Pb7Bi2 (P-31m) (-2.4% isotropic strain within the (0001) plane) was studied in PBEsol (remark: doubtful: the k-mesh, or the interpolation on it, may be too coarse), where its electronic density of states near the Fermi level (within about 0.2 eV) equals 0.644 states/eV per atom, its elastic strain energy equals 8.419 meV atom⁻¹ and its average in-plane normal stress (+ tensile, − compressive) equals -1.916 GPa. Within B3LYP, scheelite-type lutetium vanadate (I41/a) is found to have a calculated Eg^dir of 4.387 eV. Experimentally, LuVO4 (I41/amd) has a band gap of 3.8 eV (single crystal). bismuth orthoniobate (I41/a) was studied in SCAN, where its calculated Eg^dir equals 3.465 eV. Experimentally, BiNbO4 (P-1) has an optical gap of 3.36 eV (at an unstated temperature, by diffuse reflectance, on a polycrystal). TmMn2Ge2 (I4/mmm) was studied in LDA (VWN), where its net magnetization equals 0.75 μB per atom. CoGe2F6 (P-1) was studied in r²SCAN+rVV10 (remark: doubtful: it includes the strain energy of another functional's geometry), where its formation energy from the elements equals -2.23 eV/atom. Within MS2, NbSi2C3 (P3m1) (at 3 GPa) is found to have an electronic density of states near the Fermi level (within about 0.4 eV) of 0.216 states/eV per atom. Pb2Sn2STe3 (P4mm) was studied in LDA (remark: doubtful: the gap is so narrow that the bands may be crossed or inverted), where its calculated Eg^dir equals 0.124 eV. Within OFR2, CaLaAgS2Se (Cmcm) (on the lattice of PbLaAgS2Se) is found to have a calculated Eg^dir of 1.966 eV. elemental phosphorus (Pm-3m) was studied in optB88-vdW, where its volume equals 15.1 Å³/atom. Experimentally, P (Cmce) has a volume of 19.03 Å³/atom (293 K, diffraction). Zr4P3O (Cmmm) was studied in SOGGA, where its formation energy from the elements equals -1.58 eV/atom. Within r2SCAN, Rh5Cu2 (Immm) (uniaxially strained by -1.2% along [001]) (remark: doubtful: the average over energy may be far from the value at the Fermi level itself, and can even change the other way) is found to have an electronic density of states near the Fermi level (within about 0.2 eV) of 1.258 states/eV per atom. RuNi6Cu (P4/mmm) was studied in r2SCAN, where its incompressibility equals 211 GPa.